Calculated properties

Calculations on rubidium hexafluorohafnate (space group P3̄m1, #164) with r2SCAN+rVV10 yield a net magnetization of 0.0 μ_B/atom.
With r2SCAN, we obtain for Nb₄NiSi (space group P4/mcc, #124) a r.m.s. velocity on the Fermi surface of 2.20 10⁵ m/s.
With HSE06, we obtain for K₄BeAs₂ (space group R3̄m, #166) a calculated direct band gap of 1.63 eV.
Calculations on L21 Fe₂VAl with PBEsol, fully quasi-harmonic yield a mean linear thermal expansion coefficient at 300 K (full QHA, PBEsol) of 7.6 ×10⁻⁶ K⁻¹.
With r2SCAN, we obtain for Rh₂ZnB₂ (space group I4/mmm, #139) a net magnetization of 0.0 μ_B/atom.
With r2SCAN, we obtain for KLiO (space group P4/nmm, #129) a formation energy per atom of -1.6 eV/atom.
With r2SCAN+rVV10, we obtain for CLYB (space group Fm3̄m, #225) a theoretical density of 4.24 g/cm³, a formation energy ΔEcp relative to the most competing phases of -16 meV atom⁻¹ and an E_coh of 3.74 eV/atom. In the lab, Cs2LiYBr6 (elpasolite, Fm-3m) shows a density of 4.15 g/cm³ (single crystal, Ce-doped).
Calculations on A15 trichromium silicide with PBEsol with the coupling to phonons yield a Sommerfeld coefficient of 8.23 mJ/(mol K²).
With r2SCAN+rVV10, we obtain for K2NiF6 (space group Fm-3m) a bulk elastic modulus of 29 GPa.
With r2SCAN, we obtain for wurtz-stannite Cu₂MgSiS₄ a shear modulus of elasticity of 31 GPa and a modulus of elasticity in tension of 83 GPa.
With r2SCAN, we obtain for beta-K2CO3 (space group C2/c) a high-frequency dielectric constant ε∞ (r2SCAN) of 2.25.
Calculations on CaBeSi (space group P6̄m2, #187) with PBEsol with the coupling to phonons yield a Sommerfeld coefficient of 3.87 mJ/(mol K²).
Calculations on YCuSe₂ (space group R3m, #160) with r2SCAN yield a net magnetization of 0.0 μ_B/atom.
With PBEsol, we obtain for ZrAl (space group P4/mmm) an electron-phonon-coupling-weighted log-average phonon energy of 16.2 meV, a London penetration depth λL in the clean limit of 45 nm, a clean-limit coherence length of 321 nm, a superconducting gap variation over the Fermi surface of 97 % and an electron–phonon coupling constant times mean square phonon energy of 207 meV².
Calculations on trigonal potassium hexafluorogermanate with HSE06, on the structure from r2SCAN+rVV10 yield a high-frequency dielectric constant (HSE06) of 2.02.
With r2SCAN, we obtain for Ca₂YNbO₆ (space group P2₁/c, #14) a theoretical density of 4.55 g/cm³, a formation energy ΔEcp relative to the most competing phases of 10 meV atom⁻¹ and an E_coh of 6.56 eV/atom.
Calculations on CaBeGe (space group P6̄m2, #187) with isotropic Eliashberg theory in PBEsol yield an isotropic Migdal–Eliashberg critical temperature of 0.4 K.
Calculations on Rb2SiF6 (space group Fm-3m) with r2SCAN (remark: without LO-TO splitting) yield a highest Γ-point phonon frequency of 726 cm⁻¹. Experimentally, it has a highest zone-centre phonon of 732 cm⁻¹ (powder, infrared absorption in Nujol mull).
Calculations on the MnP-type platinum silicide(111) surface with r2SCAN yield a surface formation energy of 1.4 J/m^2.
Calculations on Li2TiF6 (space group P42/mnm) with r2SCAN yield a high-frequency dielectric constant of 2.39.
Calculations on lithium hexafluorosilicate (space group P321, #150) with r2SCAN+rVV10 yield a formation energy per atom of -3.4 eV/atom. In experiments on Li2SiF6 (P321), the formation enthalpy is -704.4 kcal/mol (298 K).
Calculations on MgAl₃ (space group Pm3̄m, #221) with PBEsol yield an isochoric thermal pressure coefficient γV at 300 K calculated with PBEsol of 4.10 MPa/K.
With r2SCAN+rVV10, we obtain for hieratite (potassium hexafluorosilicate) a bulk elastic modulus of 29 GPa.
Calculations on half-Heusler YPdSb with r2SCAN+rVV10 yield a formation energy per atom of -1.2 eV/atom.